DFT results

Pb5S2Se2Te (space group I4mm), I4mm order with 20% unlike pairs
functional: DFT (PBEsol)
mean atomic volume: 28.6 Å³/atom

tetragonal SnScSbS<sub>4</sub> (space group I-4m2, #119)
functional: PET-MAD-S 1.6 (machine-learned potential)
formation energy: -0.88 eV atom⁻¹

Mg4Se3Te (space group P3m1)
functional: DFT (PBEsol)
ε(0): 7.6

fluorite-type cobalt disilicide (space group Fm-3m, #225), -3% (001) biaxial strain
functional: vdW-DF
mean atomic volume: 13.2 Å³/atom
measured: unstrained CoSi2 (Fm-3m): volume 12.87 Å³/atom (diffraction)

tetragonal lutetium tantalate (LuTaO<sub>4</sub>) (space group P-4m2, #115)
functional: DFT (PBEsol)
formation energy: -3.34 eV atom⁻¹

rhombohedral Li<sub>2</sub>ZrTeO<sub>6</sub> (space group R3, #146), +0.8% (0001) biaxial strain
functional: DFT (PBE)
lowest ω<sub>opt</sub>(Γ) (< 0 if imaginary): 160.0 cm^-1
average ε<sub>∞</sub>: 4.371
long-wavelength index of refraction (isotropic average): 2.091

TiNbGe2Si2 (space group C2)
functional: DFT (PBE)
DOS near E<sub>F</sub> (about ±0.2 eV): 0.296 states/eV per atom

CoPd3 (space group P63/mmc), on the lattice of CoNi3
functional: DFT (PBEsol)
magnetic moment: 0.69 μ_B/atom
measured: unstrained CoPd3 (phase not stated): saturation moment per atom 0.85 μB (extrapolated to 0 K and infinite field, magnetic induction)

cubic V<sub>4</sub>N (space group Pm-3m, #221)
functional: revTPSS
DOS near E<sub>F</sub> (about ±0.2 eV): 1.200 states/eV per atom

β-lithium aluminide (space group Fd-3m, #227), uniaxially strained by +3% along [001], zero transverse strain
functional: PET-OMAD-S (machine-learned potential)
remark: without LO-TO splitting
highest phonon wavenumber at q = 0 (without LO–TO splitting): 347 cm^-1

CoBrCl, 2D form, biaxial in-plane strain ε = +1.5%
functional: DFT (PBEsol)
magnetic moment: 1.00 μ_B/atom

orthorhombic ordered Zr<sub>0.5</sub>Ti<sub>0.5</sub>O<sub>2</sub> (space group Pmn2<sub>1</sub>, #31)
functional: DFT (PBE)
longest Zr–neighbour distance in the first coordination sphere: 2.129 angstrom

CoB (space group Pnma)
functional: DFT (PBE)
remark: doubtful
DOS near E<sub>F</sub> (about ±0.2 eV): 0.196 states/eV per atom

monoclinic ZrTi<sub>3</sub>Ge<sub>4</sub>Si<sub>4</sub> (space group C2, #5)
functional: r²SCAN+rVV10
remark: doubtful: it includes the strain energy of another functional's geometry
formation energy: -0.48 eV atom⁻¹

trigonal GeBiSb<sub>3</sub>Te<sub>7</sub> (space group P3m1, #156)
functional: SCAN
remark: doubtful: it includes the strain energy of another functional's geometry
formation energy: -0.10 eV atom⁻¹

Pb3Ti2SnO9 (space group Cm)
functional: DFT (PBEsol)
m<sub>h</sub>* (harmonic average over directions): 0.611 mₑ

MgZn3O4 (space group P3m1), +2.4% biaxial strain in the (0001) plane
functional: rigid-ion Morse (force field)
mean atomic volume: 11.8 Å³/atom

Ge3SiO8 (space group C2/m), -1.6% uniaxial strain along [001]
functional: r2SCAN meta-GGA
m<sub>h</sub>* (harmonic average over directions): 1.309 mₑ
strain energy per atom: 1.746 meV atom⁻¹
uniaxial stress (tension positive): -3.918 GPa

tetragonal Ba<sub>2</sub>HgCoO<sub>4</sub> (space group P4/mmm, #123)
functional: DFT (PBEsol)
magnetic moment: 0.23 μ_B/atom

InGaPAs (space group Pmm2), +2.4% uniaxial strain along [010], other dimensions held
functional: DFT (PBE)
remark: without LO-TO splitting
highest phonon wavenumber at q = 0 (without LO–TO splitting): 297 cm^-1

tetragonal ZrCuSi<sub>2</sub> (space group P4/nmm, #129), -3% (001) biaxial strain
functional: revPBE
DOS near E<sub>F</sub> (about ±0.2 eV): 0.365 states/eV per atom

WMo3S3Te5 (space group Pm)
functional: rev-vdW-DF2
theoretical min. direct gap: 0.966 eV

CoPt2NiSi2 (space group R-3m)
functional: DFT-LDA
formation energy: -0.24 eV atom⁻¹

ferroelectric orthorhombic hafnia, (010) plane strained biaxially by +2.4%, remaining dimensions unchanged
functional: HSE06@PBE
theoretical energy gap: 6.27 eV
measured: unstrained HfO2 (phase not stated): band gap 5.8 eV (approximate)